Simulation summary

At the r2SCANh level, Sr16Y7Bi8GeO48 (P1) shows a mean atomic volume of 14.6 Å3/atom.
According to r2SCAN+rVV10, O8 V1 W2 (C2/m, #12) has a mean atomic volume of 14.1 Å3/atom.
At the r2SCAN level, O1 Ti3 (P-31c, #163) shows a mean atomic volume of 13.5 Å3/atom. Experiment gives it a volume of 13.72 Å³/atom (diffraction).
At the r2SCAN+U+rVV10 level, Mo1 O2 V1 (Pc, #7) shows a mean atomic volume of 12.5 Å3/atom.